Simulation summary

compound, symmetry, method, remark, net magnetic moment [μB/atom], experimental value
HfRh, Pm-3m, MS2, -, 0.0, -
orthorhombic samarium orthochromite, -, revPBE+D3, in its own antiferromagnetic order; 4f moments left out, 0.0, -
Ni2MnIn, Fm-3m, r2SCAN+D4, -, 1.2, "saturation moment per atom = 1.1 μB (powder, ground-state spontaneous magnetisation)"
AuCu3-type YPd₃, -, revTPSS, -, 0.0, -
KEuSiS₄, P2₁, HSE06+D3, -, 0.9, -
MoBr₃ (molybdenum(III) bromide), Pmmn, GGA-PBEsol, in its own antiferromagnetic order, 0.0, -
CeNiC₂, Amm2, r2SCAN0, in its own antiferromagnetic order, 0.0, -
helvine (Be₃Mn₄Si₃O₁₂S), -, GGA-PBE, in its own antiferromagnetic order, 0.0, -
Sc₅Pb₃, P6₃/mcm, r²SCAN, -, 0.1, -
TiAu₂, I4/mmm, PBE0, in its own antiferromagnetic order, 0.0, -
B20 manganese silicide, -, LAK, -, 1.1, "saturation moment per atom = 0.2 μB (B20, spontaneous moment per Mn; helimagnetic in zero field)"
Eu (europium), Im-3m, rev-vdW-DF2, in its own antiferromagnetic order, 0.0, -
Ba₃NiTa₂O₉ (barium nickel tantalate), P-3m1, r²SCAN, in its own antiferromagnetic order, 0.0, -
YbFe2O4, R-3m, GGA-PBEsol, -, 0.1, -
TiOCl, Pmmn, BEEF-vdW, -, 0.3, -
Heusler Co₂MnSi, Fm-3m, revPBE+D3, -, 1.2, "saturation moment per atom = 1.242 μB (L2_1 Heusler, 5 K, SQUID magnetometry)"
C15 NbCo₂, -, LDA, -, 0.0, -
ScOs₂, P6₃/mmc, revPBE+D3, -, 0.0, -
L21-Ni₂TiAl, -, BEEF-vdW, -, 0.0, -
rutile MnF2, P42/mnm, optB88-vdW, in its own antiferromagnetic order, 0.0, -
B20 iron monogermanide, -, rev-vdW-DF2, -, 0.5, "saturation moment per atom = 0.5 μB (B20, bulk, field-saturated helimagnet)"
D03-ordered triiron aluminide, -, r2SCAN0, -, 2.2, saturation moment per atom = 1.3 μB
CuCd(SeO₃)₂, P2₁/c, vdW-DF3-opt2, in its own antiferromagnetic order, 0.0, -
cadmium selenochromite spinel, -, MS2, -, 0.9, "saturation moment per atom = 0.849 μB (spinel, single crystal, 4.2 K, flux grown)"